According to DFT (PBE), Li3TlSe3 [Pm-3m] has a V/N of 24.9 Å³/atom.
According to DFT (PBEsol), Zn6Te5Se [P31m, no. 157] has a calculated widest DOS gap near the Fermi level E_F of 1.084 eV and a calculated occupied-unoccupied gap of 1.084 eV.
According to DFT (PBEsol), the InGa2Al2As5(11-20) surface [R3m, no. 160] (d_slab = 8.1 Å) has a calculated E_g^dir of 1.354 eV.
According to DFT (PBE), the FeNi6(100) surface [C2/m, no. 12] (d_slab = 4.1 Å) has an E_vac − E_F of 4.73 eV.
According to SevenNet-0 (machine-learned potential), chalcopyrite CdSiAs2 [I-42d, no. 122] has a V/N of 25.0 Å³/atom.
As measured, undoped WMoS4 (alloy, P63/mmc) has a band gap of 1.4 eV (photoluminescence at ambient conditions). According to HSEsol, an As-on-S substitution (next to 3 W) in WMoS4 [P-6m2, no. 187] (doped with 6.25% arsenic and biaxially strained by -3% in the (0001) plane) has a calculated widest DOS gap near the Fermi level E_F of 1.068 eV and a calculated occupied-unoccupied gap of 0.000 eV.
According to DFT (PBE), the HfSnO4(110) surface [C2/m, no. 12] (d_slab = 11.3 Å) has a mean distance to the closest neighbouring atom of 2.029 Å, a slab thickness between the outermost nuclei of 9.983 Å and a minimum distance between any two atoms of 1.944 Å.
At the DFT (PBEsol) level, the MgCdZn3Se5(100) surface [Imm2, no. 44] (d_slab = 8.2 Å) shows an ionization potential (IP) of 5.74 eV.
At the rVV10 level, a P-on-C substitution in rock-salt ZrC (substituted fraction x = 1/16) (remark: doubtful: it includes the strain energy of another functional's geometry) shows a ΔE_sub of 0.17 eV.
At the PET-OMat-S (machine-learned potential) level, the LaCu2Sn2(100) surface [P4/nmm, no. 129] (d_slab = 8.9 Å) shows an E_surf of 0.86 J m⁻².
According to DFT (PBE), BiS2 [C2/m, no. 12] has a unit-cell parameter a of 15.94 Å, a b-axis lattice constant of 4.079 Å, a c lattice constant of 11.82 Å, a theoretical density of 5.934 g/cc, a mean distance to the closest neighbouring atom of 2.444 Å and a ∠(a, c) of the conventional cell of 127.3 °.
At the rev-vdW-DF2 level, a sheet of ZrSeTe [P3m1, no. 156] (1-layer) shows an E_vac − E_F of 5.11 eV.